{"formula": "WPd4", "sg": "R-3m", "xc": "EAM (force field)", "mean atomic volume [Å³ per atom]": 15.5}
{"formula": "FeN4", "sg": "P-1", "xc": "r2SCAN meta-GGA", "mean atomic volume [Å³ per atom]": 7.5}
{"formula": "CoAsS", "sg": "Pmn21", "xc": "PET-OMat-S (machine-learned potential)", "mean atomic volume [Å³ per atom]": 15.0, "experiment": "CoAsS (Pca21): volume = 14.49 Å³/atom (diffraction)"}
{"formula": "Mg2SiGeP2As2", "sg": "C2", "xc": "HSE06 hybrid DFT", "mean atomic volume [Å³ per atom]": 22.6}
{"formula": "Bi4S3Se3", "sg": "Pmc21", "xc": "PET-OMAD-S (machine-learned potential)", "mean atomic volume [Å³ per atom]": 25.7}
{"formula": "LaPt4CuAl2", "sg": "C2/m", "xc": "r2SCAN meta-GGA", "mean atomic volume [Å³ per atom]": 17.4}
{"formula": "V2WB6", "sg": "P6/mmm", "xc": "r2SCAN meta-GGA", "mean atomic volume [Å³ per atom]": 8.1}
{"formula": "Mg8S6TeSe", "sg": "I-42m", "xc": "DFT (PBEsol)", "mean atomic volume [Å³ per atom]": 24.1}